Simulation summary

1. tetragonal InGa2N2As in I-4m2: MACE-MPA-0 (machine-learned potential) volume 16.6 Å³/atom
2. orthorhombic ZnSiO3 in Imm2, started as Cm: vdW-DF2 (remark: doubtful: it includes the strain energy of another functional's geometry) formation enthalpy -2.11 eV per atom [measured: ZnSiO3 (phase not stated): formation enthalpy -294.6 kcal/mol (298 K)]
3. trigonal ordered ZrS1.5Se0.5 in P3m1: PET-OMat-S+D3(BJ) (machine-learned potential) volume 22.5 Å³/atom
4. chalcopyrite-type ZnSnP2, -3% uniaxial strain along [001]: PBE0@PBE calculated lowest direct bandgap 2.265 eV [measured: unstrained ZnSnP2 (chalcopyrite, I-42d): band gap 1.6 eV]
5. CdSnHg2Se4 in Pmmm, -3% biaxial strain in the (001) plane: DFT-PBEsol d_max from Se to its first coordination shell 2.899 Å, out-of-plane strain normal to (001) 3.338 %
6. rhombohedral InAlPBi in R3m, -1.5% biaxial strain in the (0001) plane: DFT-r2SCAN calculated band-gap energy 0.00 eV
7. tetragonal calcium copper oxide CaCu2O2 in I4_1/amd, +1% biaxial strain in the (001) plane: DFT-PBE E_strain -0.015 meV/atom
8. TaMo in Pm-3m, +1.5% biaxial strain in the (111) plane: DFT-PBE (remark: without LO-TO splitting) ω_max(Γ) 221 cm-1
9. orthorhombic ReAg intermetallic in Cmmm: DFT-r2SCAN formation enthalpy 0.71 eV per atom
10. monoclinic cesium iron gallium sulfide Cs2FeGaS4 in C2, +1.5% biaxial strain in the (001) plane: DFT (LDA) magnetic moment 0.00 μB per atom
11. trigonal ordered Ge0.75Si0.25 in P3m1: DFT-PBEsol lowest zone-center optical phonon frequency (negative if imaginary) 59.14 cm-1
12. hexagonal CaPt5 intermetallic in P6/mmm, -1% biaxial strain in the (11-20) plane: DFT (LDA) mean density of states in a window of roughly ±0.2 eV centred on EF 0.559 states/eV per atom
13. MnMgSe2 in R3m: DFT-PBE (remark: not the ground state) hole eff. mass (directional harmonic avg.) 0.324 mₑ, highest spin moment of any atom 4.244 μB
14. hexagonal TaNbCN in P-6, +1% uniaxial strain along [0001]: DFT-PBE unit-cell edge length a 5.268 Å, lattice parameter c 5.985 Å, ρ_calc 10.39 g cm⁻³, ⟨dNN⟩ 2.111 Å, d_min(C–first shell) 2.114 Å, d_max from C to its first coordination shell 2.181 Å
15. PbSnAs2 in P-6m2, on the lattice of PbSnSb2: rSCAN average vF 5.939 10⁵ m/s
16. trigonal ordered Sc0.5Al0.5N in P3m1: DFT-r2SCAN volume 12.3 Å³/atom
17. rhombohedral AlBN2 in R3m: r2SCAN+SOC calculated band-gap energy 3.78 eV
18. cubic Li2GdIn intermetallic in Fm-3m: SCAN magnetic moment 1.79 μB per atom
19. orthorhombic GeSiC in Imm2, +2% biaxial strain in the (001) plane: DFT-r2SCAN mean density of states in a window of roughly ±0.2 eV centred on EF 0.025 states/eV per atom
20. CuPt-type In0.5Ga0.5As, -1.5% biaxial strain in the (0001) plane: DFT-PBEsol lowest zone-center optical phonon frequency (negative if imaginary) 46.11 cm-1
21. hexagonal-diamond Ge in P6_3/mmc: PET-MAD-S 1.6 (machine-learned potential) bulk modulus B0 60 GPa [measured: Ge (diamond, Fd-3m): bulk modulus 75.2 GPa (300 K)]
22. rhombohedral ordered Ga0.5Al0.5Sb in R3m, -1.5% uniaxial strain along [0001]: DFT (LDA) volume 27.8 Å³/atom
23. tetragonal RhCuAl4 intermetallic in I422: PET-OMat-S (machine-learned potential) second-order elastic constant C11 126.0 GPa, second-order elastic constant C12 127.9 GPa, second-order elastic constant C13 66.19 GPa, second-order elastic constant C33 145.6 GPa, second-order elastic constant C44 22.84 GPa
24. In2B4N3P3 in Amm2: PBE+D3(BJ) formation enthalpy 0.15 eV per atom